DFT results

DFT-r2SCAN run on PtGe3O8 [C2/c, #15] finished: V/N = 9.5 Å3/atom
r2SCAN+rVV10 run on marcasite-type FeSe2 [Pnnm] finished: V/N = 16.3 Å3/atom [experiment: volume = 16.61 Å³/atom (diffraction)]
DFT-r2SCAN run on Cu3Ga2Al2 [P4/mmm] finished: V/N = 14.0 Å3/atom
DFT-PBEsol run on PdPtTlIn [Cmcm] finished: V/N = 18.7 Å3/atom
r2SCAN+U run on sarcopside-type Ni3(PO4)2 finished: V/N = 10.7 Å3/atom [experiment: volume = 10.65 Å³/atom (diffraction)]
DFT-r2SCAN run on Ru3Ir2ZnSi4 [P212121] finished: V/N = 13.3 Å3/atom
r2SCAN+rVV10 run on Ca2V2O7 [P-1, #2] finished: V/N = 12.9 Å3/atom
r2SCAN+rVV10 run on Cs4NbSbS3 [R3m, #160] finished: V/N = 40.1 Å3/atom
DFT-r2SCAN run on CsRh6Al4As2 [P4/mmm, #123] finished: V/N = 17.5 Å3/atom
DFT-r2SCAN run on K2MnRhH6 [Fm-3m] finished: V/N = 11.5 Å3/atom
r2SCAN+U run on LiLa2FeO6 [R-3, #148] finished: V/N = 11.3 Å3/atom
DFT-r2SCAN run on Sc3In2N2 [R-3m] finished: V/N = 16.4 Å3/atom
r2SCAN+rVV10 run on NbSe2 [P6_3/mmc, #194] finished: V/N = 22.0 Å3/atom [experiment: NbSe2 (P-6m2): volume = 22.24 Å³/atom (diffraction)]
DFT-r2SCAN run on Nb2O5 [I-4m2, #119] finished: V/N = 13.9 Å3/atom [experiment: Nb2O5 (C2/c): volume = 11.91 Å³/atom (diffraction)]
r2SCAN+rVV10 run on K12Hg2AsTe5 [R-3m, #166] finished: V/N = 40.3 Å3/atom
r2SCAN+U run on MgNbWO6 [P21212] finished: V/N = 11.3 Å3/atom
DFT-r2SCAN run on Be2TiN2 [P6_3/mmc, #194] finished: V/N = 7.5 Å3/atom
DFT-r2SCAN run on Mn2Ni3Si [P6_3/mmc, #194] finished: V/N = 11.9 Å3/atom
DFT-r2SCAN run on NaTcO3 [Pnma] finished: V/N = 11.0 Å3/atom
r2SCAN+rVV10 run on Cs2CuVTe4 [C2/c, #15], spin polarisation off finished: V/N = 36.0 Å3/atom
r2SCAN+U run on Li4Mn9O20 [P-1, #2] finished: V/N = 10.3 Å3/atom
DFT-r2SCAN run on La6Bi8O21 [C2/m] finished: V/N = 18.3 Å3/atom
DFT-r2SCAN run on BiSc3S6 [P2_1/m, #11] finished: V/N = 21.0 Å3/atom
DFT-r2SCAN run on LiHg2AlO4 [Pc, #7] finished: V/N = 13.8 Å3/atom
DFT-r2SCAN run on GaAsSe [Pbam, #55] finished: V/N = 25.8 Å3/atom
DFT-r2SCAN run on Sc2Zr2Tl4C3 [P-3m1, #164] finished: V/N = 19.6 Å3/atom
DFT-HSE06 run on AuTi2(PO4)3 [R-3c, #167] finished: V/N = 12.9 Å3/atom
r2SCAN+rVV10 run on 1T-HfS2, spin polarisation off finished: V/N = 22.3 Å3/atom
DFT-HSE06 run on InGaAl2O6 [C2/c] finished: V/N = 11.6 Å3/atom
DFT-r2SCAN run on La7Gd9Si8O40 [P1, #1] finished: V/N = 13.7 Å3/atom
DFT-r2SCAN run on La2TiWO7Cl2 [P4_2/m, #84] finished: V/N = 16.5 Å3/atom
DFT-r2SCAN run on Pt2Nb4N3 [P-3m1, #164] finished: V/N = 12.6 Å3/atom